First-principles data

Q: What does TM give for rhombohedral BiFeO3 ([0001] axis strained by -1.5%, remaining dimensions unchanged) (remark: doubtful: the cell isn't fully relaxed)?
A: The largest spin moment on one atom is 1.107 μB, the energy relative to the unstrained cell is 97.28 meV/atom and the uniaxial stress, positive in tension is 6.177 GPa.
As measured, unstrained BiFeO3 (rhombohedrally distorted perovskite, R3c) has an ordered moment of 4.11 μB (single crystal, for Fe).